Calculated properties

Within optB86b-vdW, TaMoN (P4/nmm) is found to have a DOS within ~0.2 eV of E_F of 0.260 states/eV per atom.

In the lab, In3Te4 (R-3m) shows a = 4.27, c = 40.9 Å (hR7). Within r2SCAN+D3(BJ), In3Te4 (R-3m) is found to have a lattice parameter a of 4.269 Å, a cell parameter along the c axis of 41.28 Å, a crystal density of 6.536 g/cm3, an average distance from each atom to its closest neighbor of 2.932 Å, a shortest center-to-vertex distance in the In coordination polyhedron of 2.864 Å and a largest In–ligand distance in the first coordination shell of 3.215 Å.

Within PET-MAD-S 1.6+D3(BJ) (machine-learned potential), Hg2As3Br (C2/c) is found to have a ΔE_f of -0.25 eV per atom.

Within MS2, SnGeSi3 (R3m) (remark: doubtful: it includes the strain energy of another functional's geometry) is found to have a ΔE_f of 0.14 eV per atom.

Experimentally, unstrained ZnO (P63mc) has a band gap of 3.37 eV (powder, 10 K, photoluminescence). Within evGW0@r2SCAN, ZnO (P42/mnm) (uniaxial [001] strain of +2.4%, laterally clamped) is found to have a computed smallest valence-to-conduction band gap at the same k-point of 2.705 eV.

Be3CdZn3Se7 (R3m) (in the Be3CdZn3S7 lattice) was studied in hybrid DFT (HSE06), where its computed smallest valence-to-conduction band gap at the same k-point equals 2.637 eV.

SrCrF6 (R-3) was studied in vdW-DF-cx, where its DOS within ~0.2 eV of E_F equals 0.957 states/eV per atom, its spin polarisation in the vicinity of the Fermi level equals 100 % and its largest local magnetic moment (spin contribution) equals 1.807 μ_B.

TiW6 (R-3m) was studied in DFT-PBEsol, where its DOS within ~0.2 eV of E_F equals 0.400 states/eV per atom, its isotropic shear modulus μ (Hill approximation) equals 128.3 GPa, its isotropic Young's modulus in the Voigt–Reuss–Hill (VRH) scheme equals 335.6 GPa, its C11 equals 460.3 GPa, its C12 equals 204.7 GPa and its C13 equals 211.4 GPa.

Within DFT (r2SCAN), In2Al3As3P2 (R3m) ((0001)-plane biaxial strain: +1%, cell clamped out of plane) is found to have a strain energy of 2.632 meV atom⁻¹ and a mean biaxial stress (tension positive) of 1.719 GPa.

MgTaCo2 (P4/mmm) ((001)-plane biaxial strain: +1.6%, cell clamped out of plane) was studied in DFT (r2SCAN), where its magnetization M equals 0.35 μ_B/atom.

Within GW (G₀W₀@PBE), 1T-HfS2 (P-3m1) (at 8 GPa) is found to have a computed smallest valence-to-conduction band gap at the same k-point of 2.304 eV.

zinc-blende BeSe ((001)-plane biaxial strain: +1%, cell clamped out of plane) was studied in DFT-PBEsol, where its strain energy equals 1.793 meV atom⁻¹ and its mean biaxial stress (tension positive) equals 1.769 GPa.

Within SCAN0, HfSnS4 (P3m1) (+1.5% uniaxial strain along [1-100]) is found to have a computed smallest valence-to-conduction band gap at the same k-point of 3.591 eV.

TiTaSi (P4/nmm) was studied in optB88-vdW, where its DOS within ~0.2 eV of E_F equals 0.618 states/eV per atom.

Measurements on LaInO3 (Pnma) find a volume of 13.97 Å³/atom (295 K, diffraction). Within hybrid DFT (HSE06), orthorhombic perovskite LaInO3 is found to have an atomic volume of 14.0 Å3/atom.

Within DFT (r2SCAN), CdY2SiO6 (R-3) is found to have an electron band mass of 0.48 m₀.

Measurements on Ag (Fm-3m) find a plasma energy of 9.12 eV (Drude model), a plasma energy of 9.01 eV and a plasma energy of 8.88 eV (Drude fit to reflectance). Within DFT (r2SCAN), hcp Ag (P63/mmc) is found to have a DOS within ~0.4 eV of E_F of 0.264 states/eV per atom, an unscreened plasma energy averaged over polarisation directions of 9.243 eV, an unscreened plasma energy in the basal plane of 9.235 eV, an intraband plasma frequency ω_p (E ∥ c) of 9.260 eV, a directionally averaged resistivity–mean free path product of 8.433 10⁻¹⁶ Ω m² and a (ρλ)_ab of 8.269 10⁻¹⁶ Ω m².

MgZnTe2 (I-42d) was studied in DFT-PBEsol, where its average electronic part of the relative permittivity equals 7.098, its direction-averaged n(0) equals 2.664 and its extraordinary minus ordinary refractive index equals 0.016.

Within SevenNet-l3i5 (machine-learned potential), LaRu2Si2N (I4/mmm) (remark: without LO-TO splitting) is found to have a highest-frequency Γ mode without LO–TO splitting of 909 cm⁻¹.

NbVO5 (P4/nmm) (at 3 gigapascals) was studied in DFT (r2SCAN), where its atomic volume equals 13.0 Å3/atom.

MnFe2Al3 (Cmmm) was studied in hybrid DFT (HSE06) (remark: doubtful: the cells may be in different spin or electronic states, so their differences needn't come from the stated change), where its magnetization M equals 0.04 μ_B/atom.

Within hybrid DFT (HSE06), NbNi2 (Cmcm) (+1.6% biaxial strain in the (001) plane) (remark: without LO-TO splitting) is found to have a highest-frequency Γ mode without LO–TO splitting of 242 cm⁻¹.

Within DFT (r2SCAN), MgZn4SeTe4 (Imm2) is found to have a computed VBM–CBM gap of 1.82 eV.

Within HSEsol, LaPd2Sn2 (C2/m) is found to have an atomic volume of 22.4 Å3/atom.